Q: What does OFR2 give for W (ε_[110] = +0.75%, uniaxial)?
A: The density of states N(E) averaged over approximately EF ± 0.2 eV is 0.441 states/eV per atom, the mean magnitude of the group velocity on the Fermi surface is 8.158 10⁵ m/s, the orientationally averaged unscreened plasma frequency is 7.537 eV, the ρ0λ averaged over transport directions is 8.481 10⁻¹⁶ Ω m², the energy relative to the unstrained structure is 0.985 meV/atom and the uniaxial stress (tension positive) is 2.817 GPa.
Experiment gives W (Im-3m) a product of resistivity and mean free path of 10.1 10⁻¹⁶ Ω m² (film, by Fuchs' model, Fuchs-Sondheimer fit of resistivity against thickness). Experiment gives unstrained W (Im-3m) a plasma energy of 6.4 eV.

Q: What does r2SCAN give for Ga₅CuHf [P4/mmm]?
A: The room-temperature resistivity is 26.6 μΩ cm.

Q: What does RPA@r²SCAN give for PtLaTe [P-6m2]?
A: The ΔEf is -1.19 eV atom⁻¹.

Q: What does HSE06+BSE give for NaN₃ [C2/m]?
A: The lowest direct exciton binding energy is 3.505 eV.

Task: estimate the HSE06 result for IrLiS₂ [P-3m1].
Answer: conduction-band effective mass 0.54 m_e

Task: estimate the PBEsol+DMFT result for NiIr7 [Fm-3m].
Answer: long-time d-shell moment in the paramagnet (maximum over sites) 0.332 μB, largest unscreened (instantaneous) d-shell local moment 1.049 μB and mass enhancement factor 1.191

Q: What does BEEF-vdW give for Th₂HfO₃I₆ [Cm]?
A: The harmonic mean of the directional hole effective masses is 0.513 m_e, the Voigt–Reuss–Hill shear modulus is 11.32 GPa, the Young's modulus (Voigt–Reuss–Hill average) is 30.26 GPa, the maximum phonon frequency at Γ (simulation cell) is 461.3 cm-1 and the Poisson's ratio (Voigt–Reuss–Hill average) is 0.337.

Q: What does TASK give for ordered PbS₀.₂₅Se₀.₅Te₀.₂₅ [P4/mmm] ((001) plane strained biaxially by +1%, remaining dimensions unchanged)?
A: The calculated band gap Eg is 1.06 eV.